Simulation summary

When tetragonal Ti2MoAl5 in P4/mmm, no. 123 is calculated with GGA-PBEsol, the lowest optical phonon frequency at Γ (imaginary shown as negative) is 140.3 cm-1, the phonon-limited in-plane resistivity ρab at room temperature is 35.79 μΩ·cm, the ρph(300 K) along c is 72.51 μΩ·cm and the electron mean free path at room temperature is 4.496 nm.
When tetragonal BeSnS2 in P-4m2, no. 115 (in the BeZnS2 lattice) is calculated with HSE03, the theoretical bandgap is 0.00 eV.
When rhombohedral germanium carbide in R-3m, no. 166 (uniaxial [0001] strain of -1.2%) is calculated with GLLB-SC, the mh* (harmonic average over directions) is 0.316 m_0.
We ran GGA-PBEsol on cubic Y2ZnCu in Fm-3m, no. 225 and found that its V/N is 21.0 Å3/atom.
When trigonal ordered Ta0.5Nb0.5C in P-3m1, no. 164 is calculated with SevenNet-0 (machine-learned potential), the shear modulus (VRH average) is 126.5 GPa, the E_Hill is 324.6 GPa, the elastic modulus C11 is 374.1 GPa, the elastic modulus C12 is 124.4 GPa, the elastic modulus C13 is 183.9 GPa and the elastic modulus C33 is 602.8 GPa.
We ran GW (G0W0 from PBE) on zinc-blende AlAs in F-43m (-2.25% biaxial strain in the (001) plane) and found that its theoretical bandgap is 1.83 eV. In the lab, unstrained AlAs (F-43m) shows a band gap of 2.16 eV.
We ran GGA-PBEsol on rhombohedral ordered In0.5Al0.5N in R-3m, no. 166 and found that its lowest optical phonon frequency at Γ (imaginary shown as negative) is 184.9 cm-1.
We ran LDA on hexagonal ordered MoAs0.5P0.5 in P-6m2, no. 187 and found that its V/N is 14.7 Å3/atom.